First-principles data

ZrAu (1 0 1) (space group P4/mmm, #123), 9.8 Å slab | rSCAN | work function 4.27 eV
HfSe2 (hafnium diselenide) (space group R-3m, #166) | r2SCAN+D3(BJ) | calculated band gap 0.71 eV; vs experiment: HfSe2 (1T): band gap = 1.1 eV (indirect)
CsCl-type PdAl, lithium replacing aluminum (Li_Al), substituted fraction x = 1/16 | HSE06 hybrid DFT | density of states within about 0.4 eV of the Fermi level 0.264 states/eV per atom
HfSi2 (hafnium disilicide) (space group C2/c, #15), nickel replacing silicon (Ni_Si) (next to 6 Hf and 2 Si), substituted fraction x = 1/20 | r2SCAN meta-GGA | substitution energy -0.25 eV
Cu2ZnGeTe4 (space group I-42m, #121), tin replacing copper (Sn_Cu), substituted fraction x = 1/8 | HSE06 hybrid DFT | calculated widest gap near the Fermi level 0.254 eV | calculated gap between filled and empty levels 0.000 eV
Mg6Ga5N (space group R-3c), neutral Mg interstitial, 24-atom cell, from the pure elements | GAM (remark: doubtful: it includes the strain energy of another functional's geometry) | defect formation energy 1.08 eV
SrMgPdGe2 (space group I-4m2, #119) | MACE-MPA-0 (machine-learned potential) | shear modulus (Hill average) 34.35 GPa | Young's modulus (Hill average) 86.56 GPa | elastic constant C11 104.5 GPa | elastic constant C12 24.88 GPa | elastic constant C13 45.32 GPa | elastic constant C33 104.0 GPa
CoPt (space group I41/amd), (110) surface, 9.2 Å film | r2SCAN meta-GGA | work function 4.77 eV
cubic perovskite barium stannate, tungsten replacing barium (W_Ba), substituted fraction x = 1/7 | HSE06 hybrid DFT (remark: doubtful: the moment doesn't fit the electron count, so bands are partly filled on this k-mesh) | calculated widest gap near the Fermi level 1.975 eV | calculated gap between filled and empty levels 0.000 eV | net spin moment of the cell 3.25 μB | largest spin moment on one atom 1.574 μB; vs experiment: undoped BaSnO3 (cubic perovskite, Pm-3m): band gap = 3.17 eV (single crystal, 5 K, optical absorption)
Sc6NiZn5 (space group Cmmm), (010) surface, 20.8 Å film | r2SCAN meta-GGA | density of states within about 0.2 eV of the Fermi level 0.703 states/eV per atom
CdSbO2F (space group P21/m, #11), two-dimensional structure, 1 ML | TASK | ionization energy 6.17 eV
Ta2W3 (space group Fmmm) | r2SCAN meta-GGA | lattice constant a 4.537 Å | lattice constant b 4.537 Å | lattice constant c 16.13 Å | density 18.27 g/cm³ | mean distance to the nearest neighbour 2.759 Å | mean distance from W to its 8 nearest neighbours 2.774 Å
HfTa3Sb4 (space group R3, #146) | HISS | volume 20.0 Å³/atom
HfFeRhAl, (110)-oriented film, roughly 9 angstroms thick | r2SCAN meta-GGA | density of states within about 0.2 eV of the Fermi level 0.450 states/eV per atom | spin polarisation near the Fermi level -15.32 % | largest spin moment on one atom 2.270 μB
Ca2AlGeAs (space group P21/m), (010) surface, 16.9 Å film | HSE06 hybrid DFT | mean distance to the nearest neighbour 2.669 Å | distance between the film's outermost nuclei 15.30 Å | shortest distance between two atoms 2.384 Å
Th2N2Se (space group P-3m1), (11-20) surface, 4.0 Å film | HSE06 hybrid DFT | mean distance to the nearest neighbour 2.358 Å | distance between the film's outermost nuclei 2.245 Å | shortest distance between two atoms 2.178 Å